r²SCAN gives GaBN2 in R3m (remark: without LO-TO splitting) a maximum zone-center phonon frequency (no LO-TO splitting) of 1072 cm^-1.

rev-vdW-DF2 gives 1T-VS2 (-1.5% isotropic strain within the (10-10) plane) a theoretical bandgap of 0.0 eV.

GGA-PBEsol predicts that FePt3 in I4/mmm has a volume per atom of 14 Å^3/atom. Measurements on FePt3 (Pm-3m) find a volume of 14.42 Å³/atom (diffraction).

r²SCAN predicts that Cd4Se2STe in I-42m has a formation energy from the elements of -0.7 eV/atom.

HSE06 predicts that FeAlGe in I4mm has a Poisson's ratio νH in the Hill approximation of 0.244, a longitudinal acoustic velocity (polycrystalline average) of 6.218 km/s, a S-wave velocity of the polycrystalline material of 3.616 km/s and a ΘD (elastic) of 507.7 K.

BEEF-vdW gives Au3AgSn3 in Cm a DOS near EF (about ±0.2 eV) of 0.357 states/eV per atom.

rev-vdW-DF2 predicts that C14H8O2 in P21/c has an effective mass of electrons of 3.36 m0.

HSE06 predicts that Ru2CoAl3 in P4/mmm (remark: doubtful: it includes the strain energy of another functional's geometry) has a formation energy from the elements of -0.7 eV/atom.

HSEsol+SOC predicts that Fr2ZnCdAs2 in P-6m2 (remark: doubtful: so small a gap may close between the k-points) has a theoretical bandgap of 0.1 eV.

HSE06 gives Ba3FeSb2O6 in P-3m1 a max. atomic spin moment ms of 3.632 μB.

HSE06+D3 gives C4H5IN2O in P-1 (-4.5% isotropic strain within the (010) plane) a maximum distance from O to its first-shell neighbors of 1.395 Å and a perpendicular strain ε⊥ along the (010) normal of 3.093 %.

HSE06 gives La2Sc3LuO9 in P3m1 a theoretical bandgap of 5.0 eV.

GGA-PBEsol gives HgZn4S3Se2 in I-4m2 a theoretical bandgap of 0.8 eV.

TASK predicts that Zr2SnB in R-3m (remark: doubtful) has an average band velocity magnitude at EF of 6.602 10⁵ m/s.

HSE06 predicts that Cu3BS4 in I-42m has a formation energy from the elements of -0.3 eV/atom.

GGA-PBEsol predicts that UFeGa5 in P4/mmm has a lattice constant a of 4.200 Å, a unit cell dimension c of 6.593 Å, a mass density of 9.174 g/cm3, an average nearest-neighbor distance of 2.586 Å, a smallest first-neighbour distance of iron of 2.451 Å and a maximum distance from Fe to its first-shell neighbors of 2.451 Å. When UFeGa5 (P4/mmm) is measured, a = 4.261, c = 6.734 Å (HoGa5Co type).